Simulation summary

In the lab, ScCuO2 (R-3m) at ambient pressure shows a volume of 12.75 Å³/atom (diffraction).
Q: What does CHGNet 0.3.0 (machine-learned potential) give for delafossite ScCuO<sub>2</sub> (R-3m) (under 4.5 GPa)?
A: The average volume per atom is 12.5 Å^3/atom.

In the lab, ZnTe (F-43m) shows a volume of 28.08 Å³/atom (diffraction).
Task: estimate the r2SCAN result for sphalerite zinc telluride.
Answer: average volume per atom 28.5 Å^3/atom

Q: What does PBEsol give for LaPtZnGa (R3m)?
A: The average volume per atom is 20.9 Å^3/atom.

When unstrained MgCu2 (Fd-3m) is measured, the volume is 14.42 Å³/atom (diffraction).
Q: What does PBE give for MgCu<sub>2</sub> (I4/mmm) (-1.5% uniaxial strain parallel to [100])?
A: The average volume per atom is 14.4 Å^3/atom.